DFT results

Calculations on WSSe in No. 6 with r²SCAN+D3(BJ)-ATM yield an atomic volume of 20 Å^3/atom.
With PBEsol, we obtain for ordered Sn$_{0.4375}$Si$_{0.5625}$ in No. 160 (-3% biaxial strain in the (0001) plane) a length of lattice vector a of 4.055 angstrom, a c-axis lattice parameter of 83.92 angstrom, a ρ of 4.519 g/cc, an avg. NN distance r$_{NN}$ of 2.463 angstrom, a shortest center-to-vertex distance in the Sn coordination polyhedron of 2.529 angstrom and a longest Sn bond length in the first coordination shell of 2.812 angstrom.
With SevenNet-0 (machine-learned potential), we obtain for PtIrO$_4$ in No. 65 a B$_0$ of 232 GPa.
Calculations on V$_2$O$_5$ in No. 139 (on the lattice of Ta2O5) with PBE yield a total magnetic moment per atom of 0.0 μB per atom.
With PBE, we obtain for Al$_2$VTi$_4$B$_3$ in No. 166 an atomic volume of 14 Å^3/atom.
With LDA (VWN), we obtain for CrWSb$_2$Cl$_2$ in No. 187 a total magnetic moment per atom of 0.7 μB per atom.
Calculations on AlCuAg$_2$ in No. 25 with r2SCAN yield a density of states N(E) averaged over approximately E$_F$ ± 0.2 eV of 0.305 states/eV per atom.
With PBEsol, we obtain for ScTi3C4 in Cmmm (-1.5% biaxial strain in the (010) plane) a density of states N(E) averaged over approximately E$_F$ ± 0.2 eV of 0.260 states/eV per atom, a strain-induced change in total energy of 8.889 meV/atom and a mean in-plane stress σ$_∥$ (positive = tensile) of -9.093 GPa.
Calculations on TiTaSi$_2$ in No. 166 (-1% biaxial strain in the (0001) plane) with PBEsol yield a length of lattice vector a of 3.536 angstrom, a c-axis lattice parameter of 18.00 angstrom, a ρ of 7.286 g/cc, an avg. NN distance r$_{NN}$ of 2.522 angstrom, a shortest center-to-vertex distance in the Ti coordination polyhedron of 2.511 angstrom and a longest Ti bond length in the first coordination shell of 2.511 angstrom.
With PBEsol, we obtain for NiPdCoFe in No. 47 (-3% uniaxial strain along [100], other dimensions held) an avg. NN distance r$_{NN}$ of 2.488 angstrom, a shortest center-to-vertex distance in the Fe coordination polyhedron of 2.488 angstrom and a longest Fe bond length in the first coordination shell of 2.572 angstrom.
With r2SCAN, we obtain for MoSnS$_4$ in No. 10 a density of states N(E) averaged over approximately E$_F$ ± 0.2 eV of 0.381 states/eV per atom.
Calculations on MoTaS$_4$ in No. 187 (+2% biaxial strain in the (0001) plane, other dimensions held) with PBE+D3(BJ) yield a calculated band-gap energy of 0.0 eV.
Calculations on PbSi$_5$ in No. 12 (+3% biaxial strain in the (010) plane) with PBEsol yield a length of lattice vector a of 18.07 angstrom, a b of 3.905 angstrom, a c-axis lattice parameter of 8.242 angstrom, a ρ of 4.079 g/cc, an avg. NN distance r$_{NN}$ of 2.416 angstrom and a shortest center-to-vertex distance in the Pb coordination polyhedron of 2.652 angstrom.
With revPBE, we obtain for ordered W$_{0.8}$Mo$_{0.2}$N in No. 8 (at 8 GPa) an atomic volume of 10 Å^3/atom.
Calculations on W$_4$Nb in No. 12 with PBE yield a ρ of 16.71 g/cc, an avg. NN distance r$_{NN}$ of 2.751 angstrom, a length of lattice vector a of 13.22 angstrom, a b of 4.532 angstrom, a c-axis lattice parameter of 2.774 angstrom and an angle β between the conventional lattice vectors a and c of 98.04 degrees.
With r2SCAN, we obtain for ordered Sn$_{1.5}$Ge$_{0.5}$SiN$_4$ in No. 6 (+0.75% biaxial strain in the (100) plane) (remark: doubtful) a harmonic mean of the directional hole effective masses of 1.705 m₀.
Calculations on Ni$_2$CoSi$_6$ in No. 139 (-0.5% biaxial strain in the (110) plane) with LDA yield a density of states N(E) averaged over approximately E$_F$ ± 0.2 eV of 0.170 states/eV per atom.
Calculations on Ag$_2$S in No. 63 (-1.5% biaxial strain in the (001) plane, other dimensions held) with RPBE yield a strain-induced change in total energy of 2.817 meV/atom and a mean in-plane stress σ$_∥$ (positive = tensile) of -1.488 GPa.
With PET-MAD-S 1.6 (machine-learned potential), we obtain for CoMoB in No. 62 (+0.5% biaxial strain in the (010) plane) an atomic volume of 10 Å^3/atom. In the lab, unstrained CoMoB (Pnma) shows a volume of 10.26 Å³/atom (diffraction).
With MACE-MPA-0 (machine-learned potential), we obtain for Rh$_2$Al in No. 139 a frequency of the lowest Γ-point optical mode (negative values denote imaginary frequencies) of 107.3 cm^-1.
With PET-OMAD-S+D3(BJ) (machine-learned potential), we obtain for Al$_2$Ga$_3$InN$_6$ in No. 8 (+1% uniaxial strain along [010]) an atomic volume of 12 Å^3/atom.
With PBE, we obtain for ordered Sc$_{0.5}$In$_{0.5}$N in No. 166 a B$_0$ of 179 GPa.
With mBJ, we obtain for ZnGeTi$_2$O$_6$ in No. 146 (-2% biaxial strain in the (0001) plane) a calculated min. direct gap of 1.786 eV.
Calculations on HfO$_2$ in No. 60 with PET-MAD-S 1.6 (machine-learned potential) yield an atomic volume of 12 Å^3/atom. As measured, HfO2 (P21/c) has a volume of 11.53 Å³/atom (diffraction).